DFT results

| Crystal | Symmetry | Functional | Result | experiment |
|---|---|---|---|---|
| potassium tetrachloroferrate(III) (KFeCl4) | F-43m | r2SCAN+rVV10 | mean atomic volume 73.4 Å³/atom | KFeCl4 (P21): volume = 29.37 Å³/atom (293 K, diffraction) |
| potassium hexafluorobismuthate (KBiF6) | P-31c | LDA | E_form -2.35 eV/atom | - |
| intermetallic Ti3PdPt2Sn3 | Imm2 | r²SCAN | mean atomic volume 19.7 Å³/atom | - |
| radium cerium oxide (RaCeO3) | Imma | r²SCAN | mass density 7.75 g/cm3; energy above the convex hull of competing phases -33 meV atom⁻¹; cohesive energy Ec 6.16 eV/atom | - |